First-principles data

Crystal  Space group  Case  measured  Theory  Remark  Result
alpha-Ti  -  -  a = 2.95, c = 4.68 Å (hcp, 298 K)  r²SCAN  the lattice has imaginary phonons at 295 K in one or more functionals  lattice constant a 2.9357 Å; lattice constant c 4.6383 Å
In$_{3}$S$_{4}$  Fd$\bar{3}$m  -  a = 10.724 Å (diffraction)  r²SCAN  -  lattice constant a 11.050 Å
wurtzite GaN co-doped with Mg (8.33% of cation sites) and Ge (8.33% of cation sites)  -  fully relaxed, single Ga$_{40}$Mg$_{4}$Ge$_{4}$N$_{48}$ SQS  -  GGA-PBEsol  not checked against measurements  lattice constant a 3.193 Å; lattice constant c 5.196 Å
rutile TiO2 with 1 Si for Ti in 8 formula units  -  stress-free, space group C2/m, the ideal rutile cell's axes a ≤ b  -  DFT-LDA  not checked against measurements  lattice constant a 4.506 Å; lattice constant b 4.506 Å; lattice constant c 2.895 Å; volume per formula unit 29.39 Å³; largest deviation of a cell angle from 90° 0.1 degrees
perovskite modification of SrTiO$_{3}$  -  (110) film clamped to the lattice of SrVO3, space group Imma, pseudocubic axes a ≤ b  -  DFT-LDA  not checked against measurements  lattice constant a 3.846 Å; lattice constant b 3.847 Å; lattice constant c 3.776 Å; volume per formula unit 55.83 Å³; mean bond angle at the anions that join octahedra 168.0 degrees; largest deviation of a cell angle from 90° 2.1 degrees
Sr/Ti co-substituted GaN in the layered hexagonal phase, kept flat, with cation-site fractions of 12.5% and 12.5%, respectively  -  fully relaxed, single Ga$_{36}$Sr$_{6}$Ti$_{6}$N$_{48}$ SQS  -  DFT-LDA  not checked against measurements  lattice constant a 3.417 Å; lattice constant c 4.658 Å
ScAg$_{2}$  I4/mmm  -  a = 3.519, c = 8.992 Å (MoSi2 type)  r²SCAN  -  lattice constant a 3.533 Å; lattice constant c 8.917 Å
wurtzite-structure AlN with 8.33% of its cation sites occupied by La  -  (0001) film, biaxial strain ε = +1%, one quasi-random cation arrangement in an Al$_{44}$La$_{4}$N$_{48}$ cell  -  r2SCAN+rVV10  not checked against measurements  lattice constant a 3.211 Å; lattice constant c 5.042 Å
TiO$_{2}$:Gd (rutile, 2 Gd_Ti + 1 V_O in 16 f.u.)  -  most stable of the configurations tested, unstressed P1 structure, axes as in ideal rutile with a ≤ b  -  GGA-PBEsol  not checked against measurements; the rutile cell is partly reconstructed; the rutile cell can't hold a distortion that may lower it  lattice constant a 4.646 Å; lattice constant b 4.669 Å; lattice constant c 3.046 Å; volume per formula unit 32.99 Å³; largest deviation of a cell angle from 90° 3.3 degrees
zinc blende Al0.67Sc0.33N with In on 2.08% of the cation sites  -  stress-free, one quasi-random Al31Sc16InN48 cell  -  r2SCAN+rVV10  not checked against measurements  lattice constant a 4.543 Å
layered hexagonal AlN doped with 4.17 cat% Yb, held flat  -  fully relaxed, single Al$_{46}$Yb$_{2}$N$_{48}$ SQS  -  r2SCAN+rVV10  not checked against measurements  lattice constant a 3.316 Å; lattice constant c 4.179 Å
w-ZnO  -  relaxed lattice, no epitaxial constraint  -  r²SCAN  -  lattice constant a 3.236 Å; lattice constant c 5.213 Å
CaPtGa  Pnma  cell setting with b < a < c  a = 7.184, b = 4.429, c = 7.595 Å (diffraction, on the paper's own axes)  r²SCAN  -  lattice constant a 7.116 Å; lattice constant b 4.409 Å; lattice constant c 7.575 Å
polar orthorhombic (Pca21) ZrO2 with Sc on 3.12% of the cation sites and F on 1.56% of the anion sites  -  stress-free, one quasi-random Zr31ScO63F cell  -  DFT-LDA  not checked against measurements  lattice constant a 5.211 Å; lattice constant b 5.014 Å; lattice constant c 5.032 Å
polar orthorhombic (Pca21) ZrO$_{2}$ with Ba on 3.12% of the cation sites and compensating vacancies on 1.56% of the O sites  -  (001) film, biaxial strain ε = +2%, one quasi-random cation arrangement in a Zr$_{31}$BaO$_{63}$ cell  -  r²SCAN  not checked against measurements  lattice constant a 5.414 Å; lattice constant b 5.176 Å; lattice constant c 5.071 Å
rocksalt-structured AlN with 25% of its cation sites taken by Zn and 12.5% by V  -  fully relaxed, single Al$_{30}$Zn$_{12}$V$_{6}$N$_{48}$ SQS  -  r2SCAN+rVV10  not checked against measurements  lattice constant a 4.128 Å